Computed values

alpha-BeSO4 (-3% [110] uniaxial strain) was studied in MACE-MPA-0 (machine-learned potential), where its mean atomic volume equals 12.1 Å³/atom. When unstrained BeSO4 (I-4) is measured, the volume is 11.59 Å³/atom (diffraction).
GaAlAs2 [P3m1] (+1.5% biaxial strain in the (0001) plane) was studied in GFN1-xTB (tight binding), where its mean atomic volume equals 23.3 Å³/atom.
AuAg3In3Ga [Amm2] was studied in PET-OMat-S (machine-learned potential), where its mean atomic volume equals 20.4 Å³/atom.
Within DFT (PBE), AuCu3-type YIn3 [Pm-3m] is found to have a mean atomic volume of 25.3 Å³/atom. In experiments on it, the volume is 24.33 Å³/atom (diffraction).
Within MACE-MPA-0 (machine-learned potential), AlMnLa2O6 [P4/mmm, tetragonal] (under 4 GPa pressure) is found to have a mean atomic volume of 11.4 Å³/atom.
Sn2S3Se [P3m1] (-1% biaxial strain in the (0001) plane) was studied in PBE+D3(BJ), where its mean atomic volume equals 23.1 Å³/atom.
GaInSc2O6 [R3, rhombohedral] (+0.5% biaxial strain parallel to (0001)) was studied in MACE-MPA-0 (machine-learned potential), where its mean atomic volume equals 11.9 Å³/atom.
Al3Co [P4/mmm, tetragonal] was studied in PET-OMat-S (machine-learned potential), where its mean atomic volume equals 14.2 Å³/atom.
Within DFT (PBEsol), LuYSi2O7 [C2, monoclinic] (under 6 GPa pressure) is found to have a mean atomic volume of 12.2 Å³/atom.
Within GFN1-xTB (tight binding), spinel Si3N4 (-0.8% biaxial strain parallel to (110)) is found to have a mean atomic volume of 8.9 Å³/atom. Measurements on unstrained Si3N4 (P63/m) find a volume of 10.39 Å³/atom (150 K, diffraction).
Within SevenNet-l3i5 (machine-learned potential), CoFeGe2 [P21, monoclinic] is found to have a mean atomic volume of 12.6 Å³/atom.
In2GaSb3 [Cc] (+0.5% biaxial strain in the (010) plane) was studied in r2SCAN meta-GGA, where its mean atomic volume equals 33.2 Å³/atom.